Simulation summary

Hf$_{2}$NbSe$_{2}$Te$_{4}$ in P3m1, uniaxial [11$\bar{2}$0] strain of +0.5% by r2SCAN+D3(BJ) → calculated band gap 0.00 eV
La3CuSnSe7 in P63, -3% uniaxial strain along [11-20] by HSE → calculated band gap 2.13 eV
V$_{2}$TiSiC$_{4}$ in P3m1, uniaxial [0001] strain of +1.5% by r²SCAN → calculated band gap 0.00 eV
Ti$_{2}$GaN in R$\bar{3}$m, shear strain of +0.75% between the [1$\bar{1}$00] and [0001] directions by r²SCAN → calculated band gap 0.00 eV
BaVN$_{3}$ in Cmcm, at 8 gigapascals by r²SCAN → calculated band gap 0.00 eV
L10 NiFe in P4/mmm, uniaxial [100] strain of +1.5% by LDA → calculated band gap 0.00 eV
SrMgAl$_{2}$Ge$_{2}$ in P$\bar{3}$m1 by MS0 → calculated band gap 0.00 eV
MgCd$_{3}$Te$_{4}$ in P3m1, uniaxial [1$\bar{1}$00] strain of +1% by r²SCAN → calculated band gap 1.47 eV
In$_{2}$BiSbS$_{6}$ in Pmn2$_{1}$, +0.75% equibiaxial strain in (100) by HSE → calculated band gap 2.31 eV
Cu3PS4 in Pmn21, -0.8% biaxial strain in the (001) plane by r²SCAN → calculated band gap 1.39 eV
TeSeO$_{6}$ in Pnn2 by HSE → calculated band gap 3.02 eV
SrMg$_{2}$Sn$_{2}$ in I4/mmm by r²SCAN → calculated band gap 0.00 eV
MgSnSbBi in R3m by HISS+SOC → calculated band gap 0.00 eV
ScZrRuPt in F$\bar{4}$3m, under biaxial strain of +2% in the (001) plane, other dimensions fixed by HSE → calculated band gap 0.00 eV
CdBe4S2Se3 in Imm2, -3% uniaxial strain along [010] by CAM-B3LYP → calculated band gap 5.76 eV
PdNi4AlP in P4/mmm by HISS → calculated band gap 0.00 eV
PtSe2 in Fd-3m by GGA-PBEsol → calculated band gap 0.73 eV [experiment: PtSe2 (1T, P-3m1): band gap = 0.62 eV (film, bilayer, scanning tunneling spectroscopy)]
SrGaPO in P3m1 by TM → calculated band gap 1.83 eV
YZrN2 in P4/mmm by GGA-PBEsol → calculated band gap 0.00 eV
MgLuCu$_{3}$Ag in R3m by HSE12s → calculated band gap 0.00 eV
chalcopyrite AgGaS$_{2}$ by DD-r2SCANH → calculated band gap 2.63 eV [experiment: band gap = 2.7 eV (77 K, photoluminescence excitation)]
GaN in Cmc2$_{1}$ by r²SCAN → calculated band gap 2.30 eV [experiment: GaN (phase not stated): band gap = 3.5 eV (direct, at low temperature)]
CsScSeTe in R3m by HSE → calculated band gap 1.63 eV
MgBiS$_{2}$I in C2/m by DD-r2SCANH → calculated band gap 2.79 eV
In2Al4P3As3 in P3m1, +1% biaxial strain in the (0001) plane by r2SCAN+D4 → calculated band gap 1.14 eV
Mg3CuGa3Ge2 in P-62m by rVV10 → calculated band gap 0.00 eV
Ti2NiAl8 in P4/mmm by HSEsol → calculated band gap 0.00 eV
Ca$_{4}$SSe$_{3}$ in Cmmm, -1.2% equibiaxial strain in (001) by r2SCAN+D4 → calculated band gap 2.47 eV
BaCu$_{3}$Si in R3m by HSE12s → calculated band gap 0.00 eV
HfSe$_{3}$ in P2$_{1}$/m, shear strain of +2.25% between the [100] and [010] directions by LDA (remark: doubtful: the gap is so narrow that the bands may be crossed or inverted) → calculated band gap 0.13 eV [experiment: unstrained HfSe3 (ZrSe3 type, P21/m): optical gap = 1.02 eV (diffuse reflectance spectroscopy)]
HfAuCu$_{4}$ in F$\bar{4}$3m, at 2 gigapascals by HSE → calculated band gap 0.00 eV
anatase HfO$_{2}$ in I4$_{1}$/amd, uniaxial [001] strain of +2% by HSE → calculated band gap 6.21 eV [experiment: unstrained HfO2 (monoclinic, P21/c): band gap = 5.7 eV]